- C24H16S2 in P21/c: rVV10 volume per atom 9.6 Å³ per atom; vs experimental value: volume = 10.14 Å³/atom (293 K, diffraction)